Calculated properties

compound & space group & case & observed & method & remark & result \\
\hline
wurtzite AlN & No. 186 & - & band gap 6.2 eV (adamantine, 300 K) & revPBE & - & calculated Eg (direct) 4.207 eV \\
HfSSe & No. 12 & 2D sheet, 5 monolayers & - & DFT-LDA & - & orientationally averaged effective hole mass (harmonic average) 0.176 m_0 \\
BAl2InSb2As2 & No. 38 & - & - & DFT (PBE) & - & calculated bandgap energy 0.0 eV \\
InGaSbAs & R3m & (11-20) surface, 4.3 Å film & - & PBE+D3(BJ) & doubtful: it includes the strain energy of another functional's geometry & specific surface energy 0.6 J m⁻² \\
PdNiP & No. 157 & neutral Ni_{Pd} defect, 27-site supercell & - & DFT (PBE) & - & average DOS within approximately ±0.4 eV of the Fermi level 0.543 states/eV per atom \\
Co2P & Pnma & (001) surface, 6.5 Å film & - & DFT (PBEsol) & - & average nearest-neighbor distance ⟨dNN⟩ 2.168 Å; vertical distance between the film's topmost and bottommost nuclei 5.043 Å; minimum interatomic distance 2.127 Å \\
rock-salt SrS & No. 225 & - & band gap 4.1 eV & HSE03 & - & calculated bandgap energy 3.2 eV \\
Sn3Se2Te & No. 71 & (100) surface plane, 6.5 Å thick layer & - & DFT (PBEsol) & doubtful: it includes the strain energy of another functional's geometry & specific surface energy 0.6 J m⁻² \\
CuPt-ordered AlGaAs2 & R3m & (11-20) surface, 10.2 Å film & - & WC & - & conduction band minimum below the vacuum level 4.3 eV \\
YScNb2O8 & No. 3 & - & - & DFT (PBEsol) & - & lattice constant a 5.007 Å; length of lattice vector b 5.397 Å; cell parameter along the c axis 5.155 Å \\
t-HfO2 & - & (100) surface plane, 3.6 Å thick layer & - & DFT (r2SCAN) & - & ionisation energy 6.4 eV \\
Pt3Cu & No. 47 & (110) surface plane, 6.8 Å thick layer & - & WC & - & work function 5.8 eV \\
Ga3Al2N2P3 & No. 8 & - & - & DFT (PBE) & - & lattice constant a 6.298 Å; length of lattice vector b 3.636 Å; cell parameter along the c axis 15.00 Å \\
ordered Ge0.5Si0.5O2 & No. 65 & - & - & DFT (PBEsol) & - & lattice constant a 6.084 Å; length of lattice vector b 6.140 Å; cell parameter along the c axis 2.795 Å; ρ 5.239 g/cm3; average nearest-neighbor distance ⟨dNN⟩ 1.815 Å; minimum interatomic distance 1.805 Å \\
Nb4CN & No. 11 & (010) surface plane, 6.2 Å thick layer & - & DFT (r2SCAN) & - & work function 3.4 eV \\
NbMn2Al & Fm-3m & - & - & DFT (PBE) & - & mean atomic volume 13 Å³ per atom \\
WMo & P21/m & (001) surface, 10.4 Å film & - & DFT-LDA & doubtful: it includes the strain energy of another functional's geometry & specific surface energy 3.4 J m⁻² \\
Fe2PtCo & No. 47 & (110) surface plane, 4.2 Å thick layer & - & DFT (PBEsol) & - & specific surface energy 2.1 J m⁻² \\
Ge3Si & R-3m & B substituting for Si, 1 in 8 & - & GFN1-xTB (tight binding) & - & calculated gap between the highest occupied and lowest unoccupied levels 0.000 eV \\
HfSnSiGeO8 & No. 35 & - & - & DFT (PBEsol) & - & bulk modulus B0 234 GPa \\
FePd & No. 194 & (10-10) surface plane, 9.3 Å thick layer & - & DFT (PBEsol) & - & specific surface energy 1.8 J m⁻² \\
HfZrTiN3 & No. 156 & neutral C_{i} defect, 24-atom supercell, elemental reference states & - & DFT (PBEsol) & - & E_form 4.1 eV \\
CrMnAs2 & No. 26 & (010) surface plane, 6.1 Å thick layer & - & DFT (PBEsol) & - & average nearest-neighbor distance ⟨dNN⟩ 2.337 Å; vertical distance between the film's topmost and bottommost nuclei 5.096 Å; minimum interatomic distance 2.302 Å \\
ZrTa & No. 65 & - & - & DFT (PBEsol) & - & DOS at EF 1.703 states/eV per atom; mean Fermi velocity ⟨vF⟩ 4.189 10⁵ m/s \\